Simulation summary

In experiments on unstrained CeRu2Si2 (I4/mmm), the volume is 17.15 Å³/atom (diffraction). Within PBE, CeRu2Si2 (#139) (-0.5% (001) biaxial strain) is found to have a cell volume per atom of 17.1 Å3/atom.

As measured, YNbO4 (C2/c) has an optical gap of 4.4 eV (at an unstated temperature, from Tauc plots of transmittance, on a single crystal). YNbO4 (#65) (pressurized to 7.5 GPa) was studied in GW (G0W0@PBE), where its theoretical lowest direct band-gap energy E_dir equals 3.769 eV.

Within MACE-MPA-0 (machine-learned potential), Na2H2AsI (#6) (remark: doubtful: it relaxed to a cell whose proportions differ from the given one's by over 8%; without LO-TO splitting) is found to have a highest phonon wavenumber at q = 0 (without LO–TO splitting) of 2075 cm-1.

KCa4AsO3 (#187) (-3% (10-10) biaxial strain) was studied in HSE06@PBE, where its theoretical lowest direct band-gap energy E_dir equals 2.274 eV.

Within PET-OMat-S (machine-learned potential), Co3PtSi4 (#146) is found to have a GH of 75.09 GPa, an E_Hill of 200.9 GPa, a C11 of 306.3 GPa, a C12 of 154.4 GPa, a C13 of 146.4 GPa and a C33 of 348.2 GPa.

Within PBE, NbTaC2 (#123) is found to have a lowest optical phonon frequency at Γ (imaginary shown as negative) of 176.3 cm-1.

Within PBEsol, Fe2CoPt5 (#123) is found to have a crystal density of 17.25 g/cc, a mean distance to the closest neighbouring atom of 2.667 Å, a length of lattice vector a of 5.391 Å, a unit cell dimension c of 3.795 Å and a Pt-site bond length averaged over the 12 nearest neighbours of 2.695 Å.

TaNb (#65) was studied in MACE-MPA-0 (machine-learned potential), where its formation energy per atom equals -0.01 eV/atom.

MoAl (#166) (keeping the TiAl lattice) was studied in LAK, where its average DOS within approximately ±0.2 eV of the Fermi level equals 0.582 states/eV per atom and its mean carrier speed at the Fermi energy equals 6.006 10⁵ m/s.

Ba2ZrGeO6 (Amm2) (on the lattice of Pb2ZrGeO6) was studied in r2SCAN+rVV10, where its S-wave velocity of the polycrystalline material equals 3.554 km s⁻¹ and its Debye temperature from elastic wave velocities equals 493.4 K.

Zr6CN3 (#146) was studied in PBE, where its formation energy per atom equals -1.24 eV/atom.

Within r2SCAN, In4GaAsSb4 (#166) is found to have an average DOS within approximately ±0.2 eV of the Fermi level of 0.584 states/eV per atom.

An atomically thin sheet of InGaSTe2 (keeping the InSbSTe2 lattice) was studied in PBE (remark: doubtful), where its work function φ equals 5.29 eV.

Within r2SCAN, PbSi2Ge3 (#8) is found to have an average DOS within approximately ±0.4 eV of the Fermi level of 0.082 states/eV per atom.

Within GLLB-SC, KAuO2 (#63) is found to have a theoretical lowest direct band-gap energy E_dir of 3.351 eV.

WMo3N4 (P2/m) was studied in PET-MAD-S 1.6 (machine-learned potential) (remark: doubtful: the cells may differ in a second way, such as a distortion that only some of them made, so their differences needn't come from the stated change), where its cell volume per atom equals 10.0 Å3/atom.

Experimentally, unstrained TiO2 (anatase, I41/amd) has a highest zone-centre phonon of 639 cm⁻¹ (powder, Raman). anatase (TiO2) (+2% (001) biaxial strain) was studied in r2SCAN (remark: without LO-TO splitting), where its highest phonon wavenumber at q = 0 (without LO–TO splitting) equals 585 cm-1.

Within rev-vdW-DF2, VMo3Se5Te3 (#156) is found to have a net spin moment of 0.07 μB/atom.

Within PBE0@PBE, Cd4P6ICl (C2) (+1.6% biaxial strain in the (010) plane, other dimensions held) is found to have a theoretical lowest direct band-gap energy E_dir of 2.883 eV.

Within Stillinger-Weber (force field), CdZnSSe (P3m1) (-2.4% uniaxial strain along [0001]) is found to have a cell volume per atom of 23.3 Å3/atom.

Within MS2, AlB2-type WB2 (remark: without LO-TO splitting) is found to have a highest phonon wavenumber at q = 0 (without LO–TO splitting) of 899 cm-1.

Measurements on BaTiO3 (R3m) find a volume of 12.84 Å³/atom (diffraction). BaTiO3 (P63/mmc) was studied in PBEsol, where its cell volume per atom equals 14.4 Å3/atom.

KNbH3 (#221) (-2% (111) biaxial strain) was studied in PBEsol, where its cell volume per atom equals 11.7 Å3/atom.

In3AlAs4 (#1) (Cm-type order, 42% pairs of dissimilar atoms) was studied in PET-OMat-S (machine-learned potential), where its cell volume per atom equals 28.0 Å3/atom.

Within PBE+D3(BJ), Bi3SbTe6 (#166) is found to have a crystal density of 7.600 g/cc, a mean distance to the closest neighbouring atom of 3.071 Å, a length of lattice vector a of 8.716 Å and a unit cell dimension c of 30.17 Å.

As3N5 (Imm2) (-1.2% biaxial strain in the (100) plane) was studied in SevenNet-0 (machine-learned potential), where its E(ε) − E(0) equals 1.450 meV per atom and its average in-plane normal stress (+ tensile, − compressive) equals -1.641 GPa.

Within HSE06@PBE, Ga2AlSb3 (#156) is found to have a theoretical VBM–CBM gap of 1.07 eV.

Within PBE, Ag2CoSnO4 (#12) (alternating spin-up and spin-down (110) planes) is found to have a cell volume per atom of 13.9 Å3/atom.

Ru2RhCo (#25) was studied in vdW-DF-C09, where its average DOS within approximately ±0.4 eV of the Fermi level equals 1.209 states/eV per atom and its largest single-site spin moment (m_max) equals 1.021 μB.

Ir2PdNiGe4 (#6) was studied in PBE (remark: doubtful: it includes the strain energy of another functional's geometry), where its formation energy per atom equals -0.34 eV/atom.

cubic WO3 was studied in r2SCAN (remark: doubtful), where its harmonic average of the effective mass of holes over crystal directions equals 1.654 m0.

Within r2SCAN+D3(BJ), WMoSe4 (#51) (+0.5% (001) biaxial strain) is found to have a cell volume per atom of 20.7 Å3/atom.